Simulation summary

Calculations on LiLa4AlO8 (lithium lanthanum aluminum oxide) [Cmmm] with DFT-HSE06 yield a mean atomic volume of 13 Å3/atom.
Calculations on NaCl-type praseodymium bismuthide with r²SCAN+rVV10 yield a mean atomic volume of 35 Å3/atom.
With DFT-HSE06, we obtain for Bi6SeO12 [R-3] a calculated E_g of 3.0 eV.
Calculations on the (310) surface plane of NaPaO3 (sodium protactinium oxide) [Pm-3m] with DFT-r2SCAN (remark: perhaps lowered by a distortion) yield a surface energy γ of 1.0 J/m2.
With DD-r²SCANH with spin-orbit coupling, we obtain for LaTaN3 (lanthanum tantalum nitride) [C2/m] an excess of the smallest direct bandgap over the fundamental bandgap at the DD-r2SCANH level of 0.21 eV.
Calculations on Cu2GaAlTe2S2 [C2] with DFT-r2SCAN yield a magnetic moment per atom of 0.0 μB/atom.
With DFT-r2SCAN, we obtain for bcc cobalt a maximum on-site magnetic moment of 2.03 μ_B, a μ_0M of 2.04 T, a modulus of the electron spin polarization P(E_F) of 72 % and an energy gain of the FM state over the most stable alternative spin configuration of 324 meV per magnetic atom. In experiments on Co (Im-3m), the ordered moment is 1.7 μB (film, for Co). In experiments on Co (bcc, Im-3m), the saturation magnetisation is 0.901 T (1.1 nm film on GaAs(001)).
With rev-vdW-DF2, we obtain for 1T-zirconium diselenide [P-3m1] a magnetic moment per atom of 0.0 μB/atom.
With DFT-r2SCAN, we obtain for the (001) surface of LaWBO6 [P21] an ionisation energy of 8.9 eV.
With DFT-r2SCAN, we obtain for the (112) surface of HfMoAl6 [P4/mmm] a surface energy γ of 1.6 J/m2.
With DFT-HSE06, we obtain for BeSiSbP [Cc] a calculated E_g of 1.3 eV.
With DFT-r2SCAN, we obtain for Li4BaPd2 [I4/mmm] a heat of formation of -0.2 eV/atom.